| compound | symmetry | case | experimental value | functional | remark | volume [Å^3/atom] |
|---|---|---|---|---|---|---|
| zinc-blende InP | F-43m | - | volume 25.03 Å³/atom (diffraction) | PW91 | - | 26.3 |
| hexagonal La2O2S | P-3m1 | - | volume 19.70 Å³/atom (diffraction) | PET-OMAD-S+D3(BJ) (machine-learned potential) | - | 18.9 |
| zinc-blende ZnS | F-43m, #216 | biaxially strained by -3% in the (001) plane | unstrained ZnS (F-43m): volume 19.09 Å³/atom (diffraction) | PET-OMat-S (machine-learned potential) | - | 19.6 |
| ZrNbCN | I4_1md, #109 | - | - | DFT-LDA | - | 11.4 |
| γ-titanium aluminide | - | - | - | r2SCAN meta-GGA | - | 16.1 |
| γ-vanadium dihydride | - | - | volume 6.49 Å³/atom (diffraction) | PET-OMat-S (machine-learned potential) | - | 6.2 |
| zinc-blende boron phosphide | - | biaxially strained by +1.5% in the (001) plane | unstrained BP (F-43m): volume 11.68 Å³/atom (diffraction) | GFN1-xTB (tight binding) | - | 12.2 |
| Lu3TiN4 | Pm-3m, #221 | - | - | GGA-PBEsol | - | 12.1 |
| beta-PdCu | - | uniaxially strained by -2% along [110] | unstrained PdCu (Pm-3m): volume 13.34 Å³/atom (diffraction) | GGA-PBEsol | - | 12.9 |
| aluminum | Fm-3m, #225 | biaxially strained by -1% in the (110) plane | unstrained Al (Fm-3m): volume 16.41 Å³/atom (diffraction) | RPBE | doubtful: the k-mesh, or the interpolation on it, may be too coarse | 16.5 |
| ZnO | F-43m | -3% biaxial strain in the (111) plane | unstrained ZnO (P63mc): volume 11.90 Å³/atom (293 K, diffraction) | GGA-PBEsol | - | 11.4 |
| SrP | P-62m, #189 | - | volume 28.14 Å³/atom (diffraction) | DFT-LDA | - | 26.6 |